Calculated properties

## Hf3CO2 [Immm]
r²SCAN results
V/N: 12.1 Å³/atom

## TiNb₂Pt [Ama2]
r²SCAN results
V/N: 16.8 Å³/atom

## LaAuPd2 [R3m]
SevenNet-0 (machine-learned potential) results
V/N: 21.8 Å³/atom

## LiMg₃Sc₄Pt₄ [P1̄]
GGA-PBEsol results
V/N: 17.9 Å³/atom

## BaMg2N2 [P-3m1], at 6 GPa
MS-B86bl results
V/N: 15.1 Å³/atom

## WMoSe₂S₂ [P1]
r2SCAN+rVV10 results
V/N: 19.4 Å³/atom

## SnSi7 [R3m]
GFN1-xTB (tight binding) results
V/N: 23.0 Å³/atom

## Ga₃BP₄ [Amm2]
r²SCAN results
V/N: 18.0 Å³/atom

## SrSn₂S₃ [I4/mmm]
GGA-PBEsol results
V/N: 24.8 Å³/atom

## NiCu₂ [I4/mmm]
optB88-vdW results
V/N: 11.5 Å³/atom

## lead hafnate [R3m], ε_biax = -1.5% in the (0001) plane
HSE results
V/N: 14.0 Å³/atom
expt.: unstrained PbHfO3 (Pbam): volume = 13.97 Å³/atom (diffraction)

## C₂HgN₂ [I4̄2d]
r2SCAN+rVV10 results
V/N: 19.6 Å³/atom
expt.: volume = 20.64 Å³/atom (diffraction)

## BaSr₃Ca₂O₆ [C2/m]
GGA-PBEsol results
V/N: 16.4 Å³/atom

## NaSc₂BiO₆ [R3], 16 GPa
revPBE0+SOC results
V/N: 11.6 Å³/atom

## B3 magnesium sulfide
LAK results
V/N: 22.7 Å³/atom
expt.: MgS (Fm-3m): volume = 17.61 Å³/atom (diffraction)

## zinc-blende magnesium selenide [F4̄3m], ε_biax = +1.5% in the (111) plane
r²SCAN results
V/N: 26.7 Å³/atom

## cubic perovskite BaMoO₃
WC results
V/N: 12.9 Å³/atom

## Cs2SnCl3Br [I4mm]
SevenNet-0 (machine-learned potential) results
V/N: 40.7 Å³/atom

## ScRhAu2 [P4/mmm], -1.5% uniaxial strain along [110]
mBEEF results
V/N: 16.1 Å³/atom

## HfTaNb [P3m1]
GGA-PBEsol results
V/N: 18.8 Å³/atom

## Ba₂Sr₂Ca₄Si₃Ge [I4mm]
r²SCAN results
V/N: 32.7 Å³/atom

## silver indium sulfide [P3m1]
GGA-PBEsol results
V/N: 24.1 Å³/atom
expt.: AgInS2 (R-3m): volume = 19.76 Å³/atom (diffraction)

## K₂ZnO₂ [I4/mmm]
HSE results
V/N: 20.7 Å³/atom

## Sc₃InN₄ [Pm3̄m], 7.5 GPa
MACE-MPA-0 (machine-learned potential) results
V/N: 11.4 Å³/atom